[r2SCAN] SrVZnF6 [P312], (11-20) surface, 8.1 Å film: highest spin magnetic moment among all atomic sites = 2.425 μB
[r2SCAN] tetragonal RaMn2Bi2 [I4/mmm]: highest spin magnetic moment among all atomic sites = 4.104 μB
[LDA] trigonal potassium chromium disulfide (KCrS2) [P-3m1]: highest spin magnetic moment among all atomic sites = 2.938 μB [measured: KCrS2 (R-3m): ordered moment 3.04 μB (powder, for Cr, neutron diffraction)]
[TASK] orthorhombic Cu2MnSiSe4 [Pmn2_1]: highest spin magnetic moment among all atomic sites = 4.531 μB
[LDA+U] In2MnTeO8 [Cmmm]: highest spin magnetic moment among all atomic sites = 3.083 μB
[HSE06] tetragonal MnAg3Se4 [I-42m], (100)-oriented surface, 8.8 Å thick film: highest spin magnetic moment among all atomic sites = 3.924 μB
[PBEsol+U] trigonal UV2O6 [P-31m]: highest spin magnetic moment among all atomic sites = 1.416 μB
[r2SCAN+rVV10] CuMnBiSe3 [P21/m], (010) surface, 7.8 Å film (remark: not the ground state): highest spin magnetic moment among all atomic sites = 4.414 μB
[HISS] blossite (copper pyrovanadate), (010)-oriented surface, 10.2 Å thick film (remark: not the ground state): highest spin magnetic moment among all atomic sites = 0.804 μB
[r2SCAN+D3(BJ)] trigonal LaRuSbO6 [P312], (11-20)-oriented surface, 7.9 Å thick film: highest spin magnetic moment among all atomic sites = 1.263 μB
[PBEsol] rhombohedral Ba2La2NiTe2O12 [R-3]: highest spin magnetic moment among all atomic sites = 1.546 μB
[HSE06] tetragonal KGdTe4 [P4/nbm], (100)-oriented surface, 10.1 Å thick film: highest spin magnetic moment among all atomic sites = 7.108 μB
[HSE06] MnTe2 [Pa-3], (001) surface, 6.3 Å film: highest spin magnetic moment among all atomic sites = 3.996 μB
[PBEsol] rhombohedral PdRuF6 [R-3], (10-10)-oriented surface, 5.8 Å thick film: highest spin magnetic moment among all atomic sites = 1.494 μB
[r2SCAN] orthorhombic MgCo2O3 [Immm] (remark: not the ground state): highest spin magnetic moment among all atomic sites = 2.647 μB, DOS within ~0.4 eV of E_F = 0.654 states/eV per atom
[mTASK] cubic Rb2MnI6 [Fm-3m], (111)-oriented surface, 12.8 Å thick film: highest spin magnetic moment among all atomic sites = 4.014 μB
[PBEsol+SOC] InCrS3, free-standing 2D crystal: highest spin magnetic moment among all atomic sites = 2.916 μB, maximum absolute m_orb over all atomic sites = 0.024 μB
[HSE06+D3(BJ)] WMoVSe6 [Cm]: highest spin magnetic moment among all atomic sites = 1.230 μB
[DD-r2SCANH] tetragonal tungsten trioxide [P4/ncc], cadmium at the tungsten position, sublattice concentration 1/8: highest spin magnetic moment among all atomic sites = 1.156 μB
[PBEsol] trigonal CoAs2O6 [P-31m], (10-11)-oriented surface, 12.1 Å thick film (remark: not the ground state): highest spin magnetic moment among all atomic sites = 2.576 μB
[r2SCAN] cubic cesium hexachlororuthenate(IV) (Cs2RuCl6) [Fm-3m]: highest spin magnetic moment among all atomic sites = 1.418 μB
[GAM] triclinic Y6CoBr10 [P-1], (010)-oriented surface, 8.0 Å thick film: highest spin magnetic moment among all atomic sites = 0.329 μB
[r2SCAN] La3Ti2N6, (101) thin film, thickness: approx. 8 Å, indexing: ordered cell, substitution: Cr for outermost Ti: highest spin magnetic moment among all atomic sites = 1.315 μB
[r2SCAN] gadolinium phosphide (GdP), (001) thin film, thickness ~8 Å, La replacing the outermost Gd atoms: highest spin magnetic moment among all atomic sites = 6.789 μB